Calculated properties

| Formula | Space group | Case | Method | Remark | Result | measured |
|---|---|---|---|---|---|---|
| WC-type TaC | P-6m2 | - | RPA@r2SCAN | - | formation energy -0.3 eV/atom | TaC (face-centred cubic, Fm-3m): formation enthalpy = -144.8 kJ/mol |
| ZnGaZr$_6$ | P$\bar{6}$m2 | - | r²SCAN | doubtful | resistivity at 300 K 126 μΩ cm | - |
| Al$_2$O$_3$ (aluminium oxide) | R3m | - | PET-OMat-S (machine-learned potential) | - | volume 9 Å³/atom | Al2O3 (R-3c): volume = 8.49 Å³/atom (diffraction) |
| LiYCl4 | C2/m | - | HSE06+D3 | - | volume 26 Å³/atom | - |
| RuW | R3 | - | GGA-PBEsol | - | computed band gap 0.0 eV | RuW (phase not stated): band gap = 0 eV (a metal, no gap) |
| SiGe3N4O2 | P1 | - | r²SCAN | - | volume 13 Å³/atom | - |
| wurtzite gallium(III) phosphide | P6$_3$mc | at 0.5 GPa | RS-DDH | - | computed smallest direct gap 2.105 eV | GaP (P63mc): band gap = 2.19 eV (nanostructure, film, 10 K, photoluminescence excitation) |
| Co$_2$TaAs$_2$ | P$\bar{3}$m1 | at the lattice parameters of TaCo$_2$P$_2$ | MS0 | - | density of states within about 0.2 eV of the Fermi level 0.435 states/eV per atom | - |
| orthorhombic V₂MoCr | Cmmm, #65 | - | HSE | - | density of states within about 0.4 eV of the Fermi level 0.673 states/eV per atom | - |
| tetragonal AgAl₂AsTe₂ | I4̄m2, #119 | - | GGA-PBEsol | - | elastic constant C33 78.85 GPa; elastic constant C44 25.03 GPa; Poisson's ratio (Hill average) 0.335; longitudinal speed of sound in a polycrystal 4.127 km/s; transverse speed of sound in a polycrystal 2.054 km/s; elastic Debye temperature 227.5 K | - |
| ZrPtSTeSe2 | Cm | - | GGA-PBEsol | doubtful: it includes the strain energy of another functional's geometry | formation energy -0.8 eV/atom | - |
| Ga4AlPN3Sb | Cm | - | HSE | doubtful | density of states within about 0.4 eV of the Fermi level 0.078 states/eV per atom | - |
| Ag$_2$GeMoN$_4$ | I$\bar{4}$ | - | r²SCAN | - | volume 14 Å³/atom | - |
| Cs3Li2I5 | Imm2 | - | PET-OMAD-S (machine-learned potential) | - | bulk modulus 12 GPa | - |
| MnP-type vanadium monosulfide | - | under +2.25% shear between [001] and [100] | GGA-PBEsol | - | computed band gap 0.0 eV | - |
| B8 barium monoxide | - | -2% biaxial strain parallel to (10$\bar{1}$0) | vdW-DF2 | without LO-TO splitting | highest zone-center phonon 418 cm-1 | unstrained BaO (Fm-3m): highest zone-centre phonon = 146 cm⁻¹ (infrared TO mode) |
| ZnLu$_2$C | P6$_3$/mmc | - | BEEF-vdW | - | density of states within about 0.2 eV of the Fermi level 0.984 states/eV per atom | - |
| Hg$_6$BeSe$_5$Te$_2$ | R3m | - | SevenNet-l3i5 (machine-learned potential) | - | volume 31 Å³/atom | - |
| omega-phase titanium | - | uniaxial strain ε = -2.4% along [1$\bar{1}$00] | HSE | - | mean Fermi velocity 2.273 10⁵ m/s; energy relative to the unstrained cell 5.885 meV/atom; uniaxial stress, positive in tension -4.690 GPa | - |
| Al$_3$RuY$_3$Si$_2$ | P$\bar{6}$2m | - | PBEsol+DMFT | - | largest lasting moment of a d shell in the paramagnet 0.067 μB; largest instantaneous moment of a d shell 1.447 μB; mass enhancement of the quasiparticles 1.037 | - |
| Ti6AlGaC2 | Fm-3m | - | PET-OMAD-S (machine-learned potential) | - | transverse speed of sound in a polycrystal 4.238 km/s; elastic Debye temperature 580.5 K | - |
| ScInAl2N4 | P-4m2 | - | GGA-PBEsol | - | volume 13 Å³/atom | - |
| Zr$_3$Te$_2$Se | R32 | - | HISS | - | volume 22 Å³/atom | - |
| Zn3CuO4 | Pm-3m | - | HSE06+D3(BJ) | - | volume 9 Å³/atom | - |